Compound  Space group  Case  Functional  Result  experimental value
CuScSeTe  R3m  using the CuGaSeTe cell parameters  HSE06  calculated min. direct gap 1.502 eV  -
In4GaN5  I-4m2  -  HSE06  calculated min. direct gap 0.786 eV  Ga0.2In0.8N (alloy, P63mc): band gap 0.98 eV (film, 10 K, photoluminescence)
MgHg3S4  R3m  [1-100] axis strained uniaxially by +1%  HSE06  calculated min. direct gap 0.944 eV; energy relative to the unstrained structure 0.400 meV atom⁻¹; axial stress under uniaxial loading (tensile positive) 0.531 GPa  -
Cd4SeTeS2  Amm2  -1.6% (100) biaxial strain  PBEsol  calculated min. direct gap 0.432 eV  -
GaBN2  Aem2  under 2 GPa pressure  GLLB-SC  calculated min. direct gap 5.078 eV  -
HgMg2SeTe2  C222  -  HSE06  calculated min. direct gap 1.052 eV; mh* (harmonic average over directions) 0.384 m_e  -
Mg2GeSiO6  Cc  -  PBE0@PBE  calculated min. direct gap 6.258 eV  -
Hf2Ag2ZnF14  C2/m  at 7.5 GPa  HSE06  calculated min. direct gap 1.484 eV  -
Cd2AlBiO6  R3  using the Cd2GaBiO6 cell parameters  HSE06  calculated min. direct gap 1.656 eV  -
La2AgAuO4  P-1  [010] axis strained uniaxially by +1%  HSE06  calculated min. direct gap 3.032 eV; energy relative to the unstrained structure 0.405 meV atom⁻¹; axial stress under uniaxial loading (tensile positive) 0.801 GPa  -
ScInO3  P63/mmc  -  GW (G₀W₀@PBEsol)  calculated min. direct gap 3.627 eV  -
Rb2GeBr2I2  I4/mmm  -  vdW-DF3-opt2  calculated min. direct gap 1.129 eV  -